DFT results

| compound | symmetry | case | experimental value | theory | result |
|---|---|---|---|---|---|
| cubic Bi2Ir2O7 (bismuth iridate) | Fd-3m, #227 | under uniaxial strain of +0.8% in the [111] direction | unstrained Bi2Ir2O7 (pyrochlore, Fd-3m): a = 10.331 Å (powder, X-ray diffraction) | r2SCAN | lattice constant a 10.37 Å; density 10.89 g/cm³; mean distance to the nearest neighbour 2.080 Å; shortest distance from Ir to its first shell of neighbours 2.015 Å; longest distance from Ir to its first shell of neighbours 2.027 Å; mean transverse strain -0.245 % |
| HP1-silicon disulfide | - | under uniaxial strain of -1.2% in the [001] direction | - | GLLB-SC | hole mass (harmonic mean over directions) 1.642 m_e |